Calculated properties

With r2SCAN+rVV10, we obtain for BaLaCuTe$_{3}$ (space group #62) a calculated band gap of 1.00 eV.
Calculations on Hf$_{2}$Ti$_{3}$Si$_{4}$ (space group #92) with r2SCAN yield a volume of 15.9 Å³ per atom.
With r2SCAN+rVV10, we obtain for As$_{4}$S$_{4}$ (arsenic(II) sulfide) (space group #15) a magnetic moment of 0.00 μB per atom.
Calculations on the Y$_{2}$AuS(101) surface (space group #63) with r2SCAN yield a surface energy of 0.90 J/m².
Calculations on the LiCu$_{2}$(111) surface (space group #227) with r2SCAN yield an adsorption energy of whole H2O in r2SCAN of -0.75 eV.
With r2SCAN, we obtain for Zr$_{5}$Pb$_{3}$ (space group #193) a volume of 23.6 Å³ per atom. When Zr5Pb3 (P63/mcm) is measured, the volume is 23.04 Å³/atom (diffraction).
Calculations on GeSi$_{2}$O$_{6}$ (space group #15) with r2SCAN yield a volume of 14.0 Å³ per atom.
With r2SCAN (on a learned potential's structures, which DFT didn't relax again where its forces were small, with any size correction from that potential's own relaxations), we obtain for Gd$_{3}$Ga$_{5}$O$_{12}$ (gadolinium gallium garnet) (space group #230) (remark: here with no correction for the supercell's size) a migration barrier for O by vacancies in all three directions of 0.63 eV.